Calculated properties

crystal & symmetry & case & functional & remark & result & lab value \\
\hline
Sr3SiS4 & Pmmm & - & DFT-r2SCAN & - & cell volume per atom 25.6 Å³ per atom & - \\
elpasolite Rb2KGaF6 & Fm-3m & - & DFT-r2SCAN & - & E_form -3.07 eV per atom & - \\
Na2BaSi2O6 & P21 & - & DFT-r2SCAN & - & E_form -2.86 eV per atom & - \\
MgSb2O6 & Pbcn & - & DFT-HSE06 & - & elastic modulus E at the HSE06 level 201 GPa; shear modulus G 79.8 GPa; K_HSE06 139 GPa & - \\
PbI2Cl2 & C2/c & (11-1) surface plane & r2SCAN+rVV10 & perhaps lowered by a distortion & γ_surf 0.12 J m⁻² & - \\
Ni2HfO4 & Fd-3m & - & r2SCAN+U & - & max. atomic moment 1.71 μ_B; saturation magnetic polarisation Js 0.59 T; E(lowest non-FM order) − E(FM) 1 meV per magnetic atom & - \\
coesite (SiO2) & - & (13-1) surface plane & DFT-r2SCAN & - & γ_surf 2.09 J m⁻² & SiO2 (amorphous): mean surface energy = 0.259 J/m² (296 K, surface enthalpy, dried precipitated silica gel, heat of solution calorimetry) \\
LiBaBO3 & P21/c & - & DFT-r2SCAN & - & B0 72 GPa & - \\
Mg2TeSe & R3m & - & r2SCAN+rVV10 & - & shear modulus G 15 GPa; Young's modulus 40 GPa & - \\
CaTiTeO6 & P312 & - & DFT-r2SCAN & - & B0 111 GPa & - \\
FeGa2Al6 & P-62m & - & DFT-r2SCAN & - & cell volume per atom 15.4 Å³ per atom & - \\
CoH & Fm-3m & - & OFR2 & - & max. atomic moment 1.21 μ_B; saturation magnetic polarisation Js 1.15 T; spin polarization ratio at the Fermi energy (absolute value) 53 %; E(lowest non-FM order) − E(FM) 127 meV per magnetic atom & ordered moment = 1.3 μB (powder, for Co) \\